Computed values

orthorhombic tungsten diphosphide (Cmc21), -1% (001) biaxial strain; r2SCAN; V/N 15 Å^3/atom; vs experiment: unstrained WP2 (Cmc21): volume 14.64 Å³/atom (diffraction)
rhombohedral CaIn2PbBr6 (R3), under uniaxial strain of +3% in the [0001] direction; r2SCAN; lowest ω_opt(Γ) (< 0 if imaginary) 32.48 cm-1; mean high-frequency relative permittivity 3.951; long-wavelength refractive index n_∞ averaged over polarisation directions 1.988; optical birefringence (extraordinary minus ordinary) -0.023